Computed values

According to vdW-DF-C09, BiLi3 (space group P63/mmc) (+2.4% [11-20] uniaxial strain, lateral dimensions fixed) (remark: without LO-TO splitting) has an ω_max(Γ) of 409 cm^-1.

At the PBEsol level, rock-salt NTi (remark: without LO-TO splitting) shows an ω_max(Γ) of 535 cm^-1.

At the SevenNet-l3i5 (machine-learned potential) level, CdMgTe2 (space group R3m) (in the MgZnTe2 lattice) (remark: without LO-TO splitting) shows an ω_max(Γ) of 277 cm^-1.

At the PBE level, NZr (space group P63/mmc) (remark: without LO-TO splitting) shows an ω_max(Γ) of 619 cm^-1.

At the PBE level, GeN4Si2 (space group R3m) (uniaxial strain ε = +1.5% along [0001]) (remark: without LO-TO splitting) shows an ω_max(Γ) of 896 cm^-1.

According to LDA, Ge3Si3N8 (space group Imm2) (+3% biaxial strain in the (001) plane, other dimensions held) (remark: without LO-TO splitting) has an ω_max(Γ) of 846 cm^-1.

According to LDA, BP (space group Fmm2) (remark: without LO-TO splitting) has an ω_max(Γ) of 983 cm^-1. Experimentally, BP (zinc blende, F-43m) has a highest zone-centre phonon of 794 cm⁻¹ (300 K, Raman scattering).

At the PBE level, N5Sc3Y2 (space group I4/mmm) (remark: without LO-TO splitting) shows an ω_max(Γ) of 625 cm^-1.

At the PET-OMAD-S (machine-learned potential) level, C2SiTa (space group P3m1) (remark: without LO-TO splitting) shows an ω_max(Γ) of 791 cm^-1.

According to PBEsol, GaAlN2 (space group P3m1) (+1% uniaxial strain along [11-20]) (remark: without LO-TO splitting) has an ω_max(Γ) of 697 cm^-1.

According to PBE, Ge2SSe (space group P4/mmm) (remark: without LO-TO splitting) has an ω_max(Γ) of 125 cm^-1.

At the MACE-MPA-0+D3(BJ) (machine-learned potential) level, Al4N5Y (space group Immm) (remark: without LO-TO splitting) shows an ω_max(Γ) of 768 cm^-1.

According to PBE+D3(BJ), SnNbS2Se2 (space group P3m1) (remark: without LO-TO splitting) has an ω_max(Γ) of 345 cm^-1.

At the r²SCAN level, CsCl-type RbBr (space group Pm-3m) (+1.5% uniaxial strain along [110]) (remark: without LO-TO splitting) shows an ω_max(Γ) of 84 cm^-1. In experiments on RbBr (Fm-3m), the highest zone-centre phonon is 88 cm⁻¹ (film, far-infrared transmission).

According to MACE-MPA-0 (machine-learned potential), Co4FeNi3 (space group P-4m2) (remark: without LO-TO splitting) has an ω_max(Γ) of 247 cm^-1.

According to Stillinger-Weber (force field), wurtzite CdS (space group P63mc) (+3% uniaxial strain along [11-20], other dimensions held) (remark: without LO-TO splitting) has an ω_max(Γ) of 375 cm^-1. In the lab, CdS (F-43m) shows a highest zone-centre phonon of 246 cm⁻¹ (film, 4.1 nm, 100 K, in situ resonant Raman).

According to PBE, CrNaSe2 (space group R-3m) (remark: without LO-TO splitting) has an ω_max(Γ) of 257 cm^-1.

At the PET-OMAD-S+D3(BJ) (machine-learned potential) level, a free-standing 2D crystal of CdCl4Mg (in-plane uniaxial ε = +4%, ⊥ shortest lattice translation) (remark: without LO-TO splitting) shows an ω_max(Γ) of 326 cm^-1.

According to MACE-MPA-0 (machine-learned potential), Al2CoNi2Ti (space group Amm2) (remark: without LO-TO splitting) has an ω_max(Γ) of 349 cm^-1.

At the PBE level, a sheet of ZnAl2S4 (remark: without LO-TO splitting) shows an ω_max(Γ) of 573 cm^-1.

At the Tersoff (force field) level, wurtzite GeSi (space group P63mc) (uniaxial strain ε = +2.4% along [11-20]) (remark: without LO-TO splitting) shows an ω_max(Γ) of 443 cm^-1. Experimentally, Si0.5Ge0.5 (diamond-type random alloy, Fd-3m) has a highest zone-centre phonon of 490 cm⁻¹ (film, 300 K, Raman scattering).

According to SevenNet-l3i5 (machine-learned potential), P2RbSb (space group Fd-3m) (remark: without LO-TO splitting) has an ω_max(Γ) of 335 cm^-1.

At the PET-OMat-S (machine-learned potential) level, Al2As3Ga (space group Imm2) (remark: without LO-TO splitting) shows an ω_max(Γ) of 349 cm^-1.

According to PET-OMat-S (machine-learned potential), Ge3Pt4Si (space group Pm) (remark: without LO-TO splitting) has an ω_max(Γ) of 332 cm^-1.

At the PBE level, BrNTi2 (space group P-6m2) (+2% equibiaxial strain in (0001), other strain components zero) (remark: without LO-TO splitting) shows an ω_max(Γ) of 358 cm^-1.

According to MACE-MPA-0 (machine-learned potential), AlAs4Ga3 (space group Amm2) (+2.25% shear, axes [100] and [010]) (remark: without LO-TO splitting) has an ω_max(Γ) of 332 cm^-1.

At the PET-MAD-S 1.6 (machine-learned potential) level, zinc-blende AlP (+2.4% equibiaxial strain in (110), other strain components zero) (remark: without LO-TO splitting) shows an ω_max(Γ) of 414 cm^-1. Experiment gives unstrained AlP (zincblende, F-43m) a zone-centre TO phonon of 439.4 cm⁻¹ (single crystal).

At the PBEsol level, HgZnS2 (space group P3m1) (remark: without LO-TO splitting) shows an ω_max(Γ) of 325 cm^-1.

At the LDA level, Al2SSe (space group P-6m2) (in the Ga2SeS lattice) (remark: without LO-TO splitting) shows an ω_max(Γ) of 484 cm^-1.

According to PET-OMat-S (machine-learned potential), Ac2GeZn (space group Fm-3m) (remark: without LO-TO splitting) has an ω_max(Γ) of 118 cm^-1.

At the PET-OMat-S (machine-learned potential) level, S4SeTe3Zn8 (space group P3m1) (remark: without LO-TO splitting) shows an ω_max(Γ) of 290 cm^-1.

According to PET-OMat-S (machine-learned potential), CSiSnTi (space group Pmm2) (remark: without LO-TO splitting) has an ω_max(Γ) of 797 cm^-1.